TiMnCoPt (Pmmm) | MACE-MPA-0 (machine-learned potential) (remark: without LO-TO splitting) | highest-frequency Γ mode without LO–TO splitting 273 1/cm
Nb2MoIr3Co6 (Pmmm) | GGA-PBEsol | magnetic moment per atom 0.02 μ_B/atom
PuGa2 intermetallic (P6/mmm, #191) | PBEsol+SOC | electronic density of states near the Fermi level (within about 0.2 eV) 1.974 states/eV per atom | largest local spin magnetic moment μ_spin 4.710 μ_B | maximum absolute site-resolved orbital moment m_orb 2.294 μ_B
La2CoAuC (P4/mmm) | GGA-PBEsol | mean atomic volume 20.2 Å3/atom
Mg2STe3Zn2 (R3m, #160) | r2SCAN meta-GGA | mean atomic volume 28.6 Å3/atom
UCr2 intermetallic (Imma, #74) | HSEsol | electronic density of states near the Fermi level (within about 0.2 eV) 0.997 states/eV per atom
Sc2ZrCo3 (P4/mmm) | MACE-MPA-0 (machine-learned potential) (remark: without LO-TO splitting) | highest-frequency Γ mode without LO–TO splitting 263 1/cm
Ru2CuAl6 intermetallic (C2/m, #12), -1.2% strain applied along the [100] axis | vdW-DF-cx | mean atomic volume 13.9 Å3/atom
Al2Na2S3Se (C2, #5) | GGA-PBEsol | theoretical band gap 3.23 eV
L21 GaMnNi2 | GGA-PBEsol | theoretical band gap 0.00 eV; vs expt.: GaMnNi2 (phase not stated): band gap = 0 eV (metallic, no gap)
TiNi2Ga (P4/mmm) | HSE06 hybrid DFT | formation enthalpy -0.44 eV atom⁻¹; vs expt.: TiNi2Ga (Fm-3m): formation enthalpy = -0.4405 eV/atom (298 K, direct reaction calorimetry)
tungsten chromium boride W3CrB4 (Imm2, #44), -1.5% strain applied along the [100] axis | MS-B86bl | electronic density of states near the Fermi level (within about 0.2 eV) 0.393 states/eV per atom
Al2In3PSb4 (C2, #5), -3% equibiaxial strain in (001) | r2SCAN meta-GGA (remark: doubtful: two programs disagree under PBEsol) | effective mass of electrons 0.16 m₀
PbZnTe2 (I-42d) | DFT-LDA (remark: doubtful: it includes the strain energy of another functional's geometry) | formation enthalpy -0.16 eV atom⁻¹
O4Te3U4 (I4/mmm, #139) | PBEsol+SOC | magnetic moment per atom 0.75 μ_B/atom
Mg2CoSn intermetallic (P63/mmc, #194), -0.5% equibiaxial strain in (0001) | GGA-PBEsol | theoretical band gap 0.00 eV